With HSE06, we obtain for a neutral oxygen vacancy in CdO (cadmium monoxide) [I4/m] (simulation box of 24 atoms) a calculated widest DOS gap near the Fermi level EF of 1.863 eV and a calculated energy gap between occupied and unoccupied states of 1.863 eV. In experiments on undoped CdO (phase not stated), the band gap is 0.84 eV (100 K, indirect, thermoreflectance). Calculations on ordered In0.25Ga0.75As [Pmm2] with r2SCAN yield a calculated widest DOS gap near the Fermi level EF of 0.576 eV and a calculated energy gap between occupied and unoccupied states of 0.576 eV. As measured, In0.25Ga0.75As (alloy, F-43m) has a band gap of 1.18 eV (film, strained on GaAs, optical measurement). With HSE06, we obtain for Al8PAs6Sb [Pmm2] a calculated widest DOS gap near the Fermi level EF of 1.618 eV and a calculated energy gap between occupied and unoccupied states of 1.618 eV. With HSE06+D3(BJ), we obtain for a zinc-for-hafnium substitution in HfS3 (hafnium trisulphide) [P2_1/m] (substitution level 1/12) a calculated widest DOS gap near the Fermi level EF of 1.162 eV and a calculated energy gap between occupied and unoccupied states of 0.454 eV. Experiment gives undoped HfS3 (ZrSe3 type, P21/m) an optical gap of 2.8 eV (optical absorption). With HSE06, we obtain for RhNaSe2 [R-3m] a calculated widest DOS gap near the Fermi level EF of 1.642 eV and a calculated energy gap between occupied and unoccupied states of 1.642 eV. With SG4, we obtain for a two-dimensional (2D) nanosheet of CaOBr a calculated widest DOS gap near the Fermi level EF of 3.106 eV and a calculated energy gap between occupied and unoccupied states of 3.106 eV. Calculations on a neutral potassium vacancy in KC2N2I [C2/m] (simulation box of 24 atoms) with r2SCAN+D3(BJ)-ATM yield a calculated widest DOS gap near the Fermi level EF of 5.119 eV and a calculated energy gap between occupied and unoccupied states of 0.000 eV. Calculations on Se substituting for As in BaMgAsH [P3m1] (1 in 9) with r2SCAN yield a calculated widest DOS gap near the Fermi level EF of 2.102 eV and a calculated energy gap between occupied and unoccupied states of 0.000 eV. With DSH, we obtain for pyrite-type SiN2 a calculated widest DOS gap near the Fermi level EF of 7.338 eV and a calculated energy gap between occupied and unoccupied states of 7.338 eV. With HSE06@PBE, we obtain for La substituting for Y in YAuO2 [P63/mmc] (1 in 8) a calculated widest DOS gap near the Fermi level EF of 3.409 eV and a calculated energy gap between occupied and unoccupied states of 3.409 eV. Calculations on a sulfur-for-oxygen substitution (next to 1 Ge and 1 Hf) in HfSr3Ge2O9 [P-3m1] (substitution level 1/27) with HSE06 yield a calculated widest DOS gap near the Fermi level EF of 3.680 eV and a calculated energy gap between occupied and unoccupied states of 3.680 eV. With HSE06, we obtain for Cu2ZnSnS4 (copper zinc tin sulphide) [I-4] a calculated widest DOS gap near the Fermi level EF of 1.359 eV and a calculated energy gap between occupied and unoccupied states of 1.359 eV. With r2SCANh, we obtain for PbGe2Br6 [R-3m] a calculated widest DOS gap near the Fermi level EF of 2.905 eV and a calculated energy gap between occupied and unoccupied states of 2.905 eV. With evGW0@r2SCAN, we obtain for a ruthenium-for-silicon substitution in sinoite (disilicon dinitride oxide) (with 12.5% ruthenium) a calculated widest DOS gap near the Fermi level EF of 3.295 eV and a calculated energy gap between occupied and unoccupied states of 3.295 eV. With PBEsol+D3(BJ), we obtain for AgAlSe2 [P-4m2] a calculated widest DOS gap near the Fermi level EF of 0.693 eV and a calculated energy gap between occupied and unoccupied states of 0.693 eV. Experiment gives AgAlSe2 (I-42d) a band gap of 2.5 eV. Calculations on H6AlO4I [C2/c] with GW (G₀W₀@HSE06) yield a calculated widest DOS gap near the Fermi level EF of 7.229 eV and a calculated energy gap between occupied and unoccupied states of 7.229 eV.